First-principles data

crystal; space group; system; functional; remark; result; measured
CoNiSi; Pnma, orthorhombic; Mo on the Co site, on 1 of 8 sublattice sites; r2SCAN; -; electronic DOS in a window of about ±0.4 eV centered on the Fermi energy 0.802 states/eV per atom; -
NaSnF2Br; P21/m; (010) surface, 6.1 Å film; MVS; -; E_vac − E_CBM 1.58 eV; -
As4CdGe2Zn; I-4, tetragonal; -; PET-OMAD-S (machine-learned potential); -; average volume per atom 23.7 Å3/atom; -
BaO6Sc2Sr2; I4/mmm, tetragonal; (101) surface plane, 4.0 Å thick layer; SCAN+rVV10; -; theoretical minimum direct band gap 3.557 eV; -
Ge3SSe3Sn3Te2; Cm, monoclinic; -; r2SCAN; doubtful: it includes the strain energy of another functional's geometry; Sn3Ge3Se4Te2–Sn3Ge3S4Te2 mixing energy (Cm endmembers as reference) -2.100 meV per atom; -
Mo6Nb5Ti; Immm, orthorhombic; neutral Ti-on-Mo antisite (next to 7 Nb and 1 Ti), 24-atom simulation cell; PBEsol; -; electronic DOS in a window of about ±0.4 eV centered on the Fermi energy 0.913 states/eV per atom; -
O6Pb2TiZr; Cm, monoclinic; neutral vacancy on the O sublattice (next to 1 Pb, 1 Ti and 1 Zr), 40-site supercell, all Δμ = 0 relative to the elemental phases; MACE-MPA-0 (machine-learned potential); -; formation enthalpy 4.68 eV; -
CuS2Y; P212121, orthorhombic; (001) surface plane, 12.4 Å thick layer; PBEsol; -; ionisation energy 5.46 eV; -
As2CuPdSr2; P-6m2, hexagonal; La on the Sr site, on 1 of 8 sublattice sites; HSE06; doubtful; electronic DOS in a window of about ±0.4 eV centered on the Fermi energy 0.129 states/eV per atom; -
gamma-CMo; P-6m2, hexagonal; Cr on the Mo site, on 1 of 18 sublattice sites; HSE06; -; electronic DOS in a window of about ±0.4 eV centered on the Fermi energy 0.176 states/eV per atom; -
Cl4F2Rb2V; C2/m, monoclinic; (110) surface plane, 22.4 Å thick layer; HSE06; -; theoretical band gap 3.13 eV; -
wurtz-stannite AgCd2GaSe4; -; -; HSE06; -; theoretical band gap 1.52 eV; band gap = 1.7 eV (293 K, optical absorption edge)
ordered Ge1.5Si5.5C; P1, triclinic; P on the C site (next to 4 Si), on 1 of 4 sublattice sites; r²SCAN+SOC; -; electronic DOS in a window of about ±0.4 eV centered on the Fermi energy 0.122 states/eV per atom; -
Al6NbTi5; Immm, orthorhombic; -; HSE06; -; theoretical band gap 0.00 eV; -
As3Ga5PSb; Imm2, orthorhombic; -; SevenNet-0 (machine-learned potential); -; bulk modulus B 57 GPa; -
CdHgS3Zn; P21, monoclinic; (100) surface plane, 18.1 Å thick layer; r2SCAN; -; ionisation energy 6.06 eV; -
Mo3Ti4; Cm, monoclinic; -; PET-MAD-S 1.6 (machine-learned potential); -; bulk modulus B 146 GPa; -
AsBa4In4P3; Pm, monoclinic; -; PBEsol; -; ΔEf -0.80 eV/atom; -
SrY2Te4; Cmcm; Se substituting for Te (next to 4 Y), 1 in 16; evGW0@PBEsol; -; "theoretical maximum gap around the Fermi energy 1.249 eV; theoretical electronic gap between occupied and empty levels 1.249 eV"; -
Pd2InSb; P21/c; -; r2SCAN; -; average volume per atom 19.5 Å3/atom; -
La5Ge2Te; Fmmm; Bi substituting for Ge (site 2 of 2), 1 in 8; MACE-MPA-0 (machine-learned potential); -; substitutional energy 0.06 eV; -
BaCdCu4O6; C2/m; -; OFR2; -; average volume per atom 13.2 Å3/atom; -
AgAl12Cu3; Fmmm, orthorhombic; -; r²SCAN+rVV10; -; electronic DOS in a window of about ±0.4 eV centered on the Fermi energy 0.273 states/eV per atom; -
Mo3Nb2S7Se3; -; neutral Nb-on-Se antisite (site 2 of 3) in a sheet, 30-atom simulation cell; r²SCAN+D3(BJ); -; "theoretical maximum gap around the Fermi energy 0.467 eV; theoretical electronic gap between occupied and empty levels 0.000 eV"; -
KSr2InBr6; R3; neutral Sr vacancy (site 1 of 2), 30-atom cell; HISS; -; "theoretical maximum gap around the Fermi energy 2.966 eV; theoretical electronic gap between occupied and empty levels 2.966 eV"; -
AsGa2In3Sb4; Imm2, orthorhombic; (100) surface plane, 4.4 Å thick layer; BEEF-vdW; -; theoretical band gap 0.81 eV; -
FeN4; P-1, triclinic; -; MVS; -; net magnetic moment μ 0.00 Bohr magnetons per atom; -
Al3GaInSb5; Cm, monoclinic; -; PBEsol; -; ΔEf -0.10 eV/atom; -
BaN2O4SrTa2; Cm, monoclinic; -; PBEsol; -; average volume per atom 13.4 Å3/atom; -
GaNi3Te2; P63/mmc, hexagonal; isolated sheet, thickness 1 layer; HSE06+D3(BJ); doubtful: it includes the strain energy of another functional's geometry; ΔEf -0.23 eV/atom; -
Y6In2O; Fm-3m; -; r2SCAN; -; electronic DOS in a window of about ±0.4 eV centered on the Fermi energy 0.869 states/eV per atom; -
AsNi2Sn; Pmmn, orthorhombic; (001) surface plane, 13.0 Å thick layer; mBEEF; -; electronic DOS in a window of about ±0.2 eV centered on the Fermi energy 0.573 states/eV per atom; -